DFT results

formula, symmetry, case, method, mean atomic volume [Å3/atom], experiment
CsInI₃, R3̄, -1.5% biaxial strain in the (0001) plane, DFT (r2SCAN), 45.0, -
In₄AlN₄As, R3m, -1.2% uniaxial strain along [0001], PET-OMat-S (machine-learned potential), 16.9, -
Rh4Sb4SeS3, R3, -, DFT (r2SCAN), 19.0, -
SbScO₃, R3m, -, MACE-MPA-0 (machine-learned potential), 15.4, -
ordered TiSe₁.₅Te₀.₅, R3m, -, rVV10, 24.1, -
SrLa₂Te₂F₄, I4/mmm, -, DFT (PBEsol), 20.5, -
RbInS2, R-3m, -, DFT (PBEsol), 24.8, RbInS2 (C2/c): volume 29.33 Å³/atom (diffraction)
SnO2, Fd-3m, -, DFT (PBEsol), 15.0, SnO2 (P42/mnm): volume 11.92 Å³/atom (diffraction)
VTaS4, P2/c, -, hybrid DFT (HSE06), 18.2, -
MgScAlTe₄, I4̄, -, DFT (r2SCAN), 34.9, -
NbNiSi, P4/nmm, -, BEEF-vdW, 13.8, -
ZnSnBr₆, R3̄, -, DFT (r2SCAN), 28.2, -
GaAl₅As₆, Pmm2, -, DFT (PBEsol), 22.9, -
ordered Hf₀.₅Ti₁.₅CN, Pmmm, +1% biaxial strain in the (001) plane, DFT (PBEsol), 10.4, -
Ti₄Pd₃Au, Pm, -, DFT (r2SCAN), 15.9, -
ordered Hg₀.₄Cd₀.₆S₀.₈Te₀.₂, R3m, +2.25% biaxial strain in the (10-10) plane, SevenNet-0 (machine-learned potential), 28.8, -